Simulation summary

formula	space group	system	measured	theory	remark	result
tetragonal CsRbSCl₆	P4/nmm, no. 129	-	-	WC	-	formation energy -1.30 eV per atom
InGaSe2	R3m	-	-	rev-vdW-DF2	-	lowest optical phonon at the zone centre (negative if imaginary) 43.35 cm⁻¹
MgAl2SiO6	P-6m2	-	-	PBE+D2	doubtful: it includes the strain energy of another functional's geometry	formation energy -2.55 eV per atom
yellow-phase caesium lead iodide	-	-	volume 44.51 Å³/atom (295 K, diffraction)	DFT (PBEsol)	-	volume 43.8 Å³ per atom
hexagonal Li₈SiO₆ (octalithium silicate)	P6₃cm, no. 185	+1.5% shear strain between [11-20] and [1-100]	-	DFT (PBEsol)	-	mean distance to the nearest neighbour 1.838 Å; shortest distance from O to its first shell of neighbours 1.642 Å; longest distance from O to its first shell of neighbours 2.036 Å
rhombohedral NiBrI	R3m, no. 160	-2% biaxial strain in the (0001) plane	-	rev-vdW-DF2	-	largest spin moment on one atom 1.222 μB; energy relative to the unstrained cell 6.677 meV/atom; mean in-plane stress, positive in tension -2.070 GPa
InAl3O6	R-3	-	-	HSE06@PBE	-	computed smallest direct gap 5.524 eV
orthorhombic Sn₂Si₃Ge₅	Imm2, no. 44	+1.5% uniaxial strain along [010]	-	DFT (LDA)	-	volume 23.2 Å³ per atom